First-principles data

Q: What does PET-MAD-S 1.6+D3(BJ) (machine-learned potential) give for MgSnBi2 (I-42d)?
A: The elastic stiffness c44 is 17.47 GPa and the Poisson's ratio (Voigt–Reuss–Hill average) is 0.338.

Task: estimate the PET-OMat-S+D3(BJ) (machine-learned potential) result for In$_2$GaTeSe$_2$ (P3m1).
Answer: elastic stiffness c44 10.04 GPa and Poisson's ratio (Voigt–Reuss–Hill average) 0.272

Q: What does GGA-PBEsol give for InGaNAs (R3m)?
A: The elastic stiffness c44 is 24.48 GPa, the Poisson's ratio (Voigt–Reuss–Hill average) is 0.347, the Vickers hardness predicted by an empirical model is 4.347 GPa, the longitudinal wave speed c$_L$ in a polycrystal is 4.530 km s⁻¹, the isotropic aggregate V$_S$ is 2.190 km s⁻¹ and the elastic Debye temperature θ$_D$ is 275.0 K.

Q: What does PET-OMat-S (machine-learned potential) give for CoPd3Se6 (R-3)?
A: The elastic stiffness c44 is 14.29 GPa, the Poisson's ratio (Voigt–Reuss–Hill average) is 0.293, the longitudinal wave speed c$_L$ in a polycrystal is 2.944 km s⁻¹, the isotropic aggregate V$_S$ is 1.592 km s⁻¹ and the elastic Debye temperature θ$_D$ is 194.4 K.

Task: estimate the PET-OMat-S (machine-learned potential) result for AuCoS$_2$ (R-3m).
Answer: elastic stiffness c44 30.63 GPa, Poisson's ratio (Voigt–Reuss–Hill average) 0.331, longitudinal wave speed c$_L$ in a polycrystal 4.532 km s⁻¹, isotropic aggregate V$_S$ 2.280 km s⁻¹ and elastic Debye temperature θ$_D$ 295.6 K

Q: What does PET-OMat-S+D3(BJ) (machine-learned potential) give for ordered AlP$_{0.75}$As$_{0.25}$ (P3m1)?
A: The elastic stiffness c44 is 36.12 GPa, the Poisson's ratio (Voigt–Reuss–Hill average) is 0.282, the Vickers hardness predicted by an empirical model is 6.564 GPa, the longitudinal wave speed c$_L$ in a polycrystal is 7.219 km s⁻¹, the isotropic aggregate V$_S$ is 3.980 km s⁻¹ and the elastic Debye temperature θ$_D$ is 479.7 K.

Q: What does GGA-PBEsol give for chalcopyrite CuInS2 (I-42d)?
A: The elastic stiffness c44 is 38.93 GPa, the Poisson's ratio (Voigt–Reuss–Hill average) is 0.343, the longitudinal wave speed c$_L$ in a polycrystal is 4.803 km s⁻¹, the isotropic aggregate V$_S$ is 2.350 km s⁻¹ and the elastic Debye temperature θ$_D$ is 285.9 K.
In experiments on CuInS2 (I-42d), the Debye temperature is 264 K (bulk).

Q: What does PET-MAD-S 1.6 (machine-learned potential) give for Zn2PAt (I-42d)?
A: The elastic stiffness c44 is 26.08 GPa, the Poisson's ratio (Voigt–Reuss–Hill average) is 0.301, the longitudinal wave speed c$_L$ in a polycrystal is 3.450 km s⁻¹, the isotropic aggregate V$_S$ is 1.840 km s⁻¹ and the elastic Debye temperature θ$_D$ is 205.0 K.

Task: estimate the PET-MAD-S 1.6+D3(BJ) (machine-learned potential) result for ilmenite magnesium titanate.
Answer: elastic stiffness c44 87.63 GPa, Poisson's ratio (Voigt–Reuss–Hill average) 0.270, longitudinal wave speed c$_L$ in a polycrystal 8.707 km s⁻¹, isotropic aggregate V$_S$ 4.891 km s⁻¹ and elastic Debye temperature θ$_D$ 749.5 K
Experimentally, it has a longitudinal speed of sound of 8.38 km/s (ilmenite structure, polycrystal), a transverse speed of sound of 4.49 km/s (ilmenite structure, polycrystal) and a Debye temperature of 687 K (from elastic constants, from the density and sound velocities measured by Liebermann).

Q: What does PET-MAD-S 1.6 (machine-learned potential) give for ordered SnAs$_{0.8}$P$_{0.2}$ (I4/mmm)?
A: The elastic stiffness c44 is 28.08 GPa, the Poisson's ratio (Voigt–Reuss–Hill average) is 0.274, the longitudinal wave speed c$_L$ in a polycrystal is 4.230 km s⁻¹, the isotropic aggregate V$_S$ is 2.362 km s⁻¹ and the elastic Debye temperature θ$_D$ is 273.6 K.

Q: What does PET-MAD-S 1.6 (machine-learned potential) give for ScAuZn (P-62m)?
A: The elastic stiffness c44 is 55.14 GPa, the highest zone-center phonon frequency of the computed cell is 232.5 1/cm, the Poisson's ratio (Voigt–Reuss–Hill average) is 0.320, the longitudinal wave speed c$_L$ in a polycrystal is 4.050 km s⁻¹, the isotropic aggregate V$_S$ is 2.083 km s⁻¹ and the elastic Debye temperature θ$_D$ is 265.1 K.

Task: estimate the PET-OMAD-S (machine-learned potential) result for Hf4CuZn3 (P4/mmm).
Answer: elastic stiffness c44 70.00 GPa, Poisson's ratio (Voigt–Reuss–Hill average) 0.358, longitudinal wave speed c$_L$ in a polycrystal 3.799 km s⁻¹, isotropic aggregate V$_S$ 1.786 km s⁻¹ and elastic Debye temperature θ$_D$ 232.2 K

Task: estimate the PET-MAD-S 1.6 (machine-learned potential) result for RhAl$_3$ (P6$_3$/mmc).
Answer: elastic stiffness c44 47.40 GPa, Poisson's ratio (Voigt–Reuss–Hill average) 0.311, longitudinal wave speed c$_L$ in a polycrystal 6.411 km s⁻¹, isotropic aggregate V$_S$ 3.359 km s⁻¹ and elastic Debye temperature θ$_D$ 451.4 K

Q: What does PET-MAD-S 1.6+D3(BJ) (machine-learned potential) give for InGaSb2 (I-42d)?
A: The elastic stiffness c44 is 32.95 GPa, the Poisson's ratio (Voigt–Reuss–Hill average) is 0.275, the Vickers hardness predicted by an empirical model is 3.725 GPa, the longitudinal wave speed c$_L$ in a polycrystal is 3.739 km s⁻¹, the isotropic aggregate V$_S$ is 2.083 km s⁻¹ and the elastic Debye temperature θ$_D$ is 219.2 K.

Task: estimate the PET-OMat-S (machine-learned potential) result for Co$_7$Pd$_2$Ni (P3m1).
Answer: elastic stiffness c44 70.38 GPa and Poisson's ratio (Voigt–Reuss–Hill average) 0.296

Q: What does MACE-MPA-0 (machine-learned potential) give for HfNbMn$_2$ (P4/mmm)?
A: The elastic stiffness c44 is 62.24 GPa, the Poisson's ratio (Voigt–Reuss–Hill average) is 0.312, the longitudinal wave speed c$_L$ in a polycrystal is 5.367 km s⁻¹, the isotropic aggregate V$_S$ is 2.807 km s⁻¹ and the elastic Debye temperature θ$_D$ is 378.6 K.

Q: What does PET-OMat-S (machine-learned potential) give for Cu$_4$C$_4$N$_4$Se$_3$S (R3m)?
A: The elastic stiffness c44 is 10.39 GPa, the highest zone-center phonon frequency of the computed cell is 2178 1/cm, the ΔH$_{mix}$ relative to CuCNS (R3m) and CuCNSe (R3m) is 1.469 meV/atom, the Poisson's ratio (Voigt–Reuss–Hill average) is 0.329, the longitudinal wave speed c$_L$ in a polycrystal is 4.418 km s⁻¹ and the isotropic aggregate V$_S$ is 2.230 km s⁻¹.

Task: estimate the PET-OMat-S (machine-learned potential) result for Y3PdZn3Ge2 (P-62m).
Answer: elastic stiffness c44 62.46 GPa, Poisson's ratio (Voigt–Reuss–Hill average) 0.271, longitudinal wave speed c$_L$ in a polycrystal 4.534 km s⁻¹, isotropic aggregate V$_S$ 2.541 km s⁻¹ and elastic Debye temperature θ$_D$ 310.5 K

Q: What does PET-MAD-S 1.6 (machine-learned potential) give for barium thioaluminate (P4/nbm)?
A: The elastic stiffness c44 is 20.23 GPa, the Poisson's ratio (Voigt–Reuss–Hill average) is 0.248, the longitudinal wave speed c$_L$ in a polycrystal is 4.658 km s⁻¹, the isotropic aggregate V$_S$ is 2.695 km s⁻¹ and the elastic Debye temperature θ$_D$ is 301.4 K.

Task: estimate the HSE result for ScCuSe$_2$ (P3m1).
Answer: elastic stiffness c44 22.84 GPa, Poisson's ratio (Voigt–Reuss–Hill average) 0.315, longitudinal wave speed c$_L$ in a polycrystal 4.581 km s⁻¹, isotropic aggregate V$_S$ 2.382 km s⁻¹ and elastic Debye temperature θ$_D$ 286.6 K

Task: estimate the MACE-MPA-0 (machine-learned potential) result for Co$_3$Ni$_3$Cu$_4$ (P3m1).
Answer: elastic stiffness c44 53.86 GPa and Poisson's ratio (Voigt–Reuss–Hill average) 0.315

Q: What does EAM (force field) give for CoNi$_5$ (P4/mmm)?
A: The elastic stiffness c44 is 82.48 GPa, the Poisson's ratio (Voigt–Reuss–Hill average) is 0.301, the longitudinal wave speed c$_L$ in a polycrystal is 5.434 km s⁻¹, the isotropic aggregate V$_S$ is 2.900 km s⁻¹ and the elastic Debye temperature θ$_D$ is 430.0 K.

Q: What does PET-OMat-S (machine-learned potential) give for ZrRhAs (P-62m)?
A: The elastic stiffness c44 is 80.52 GPa, the Poisson's ratio (Voigt–Reuss–Hill average) is 0.321, the longitudinal wave speed c$_L$ in a polycrystal is 5.446 km s⁻¹, the isotropic aggregate V$_S$ is 2.795 km s⁻¹ and the elastic Debye temperature θ$_D$ is 363.9 K.

Q: What does PET-MAD-S 1.6 (machine-learned potential) give for Ta$_3$WRu$_2$ (P4/mmm)?
A: The elastic stiffness c44 is 92.24 GPa, the Poisson's ratio (Voigt–Reuss–Hill average) is 0.303, the longitudinal wave speed c$_L$ in a polycrystal is 4.406 km s⁻¹, the isotropic aggregate V$_S$ is 2.344 km s⁻¹ and the elastic Debye temperature θ$_D$ is 308.5 K.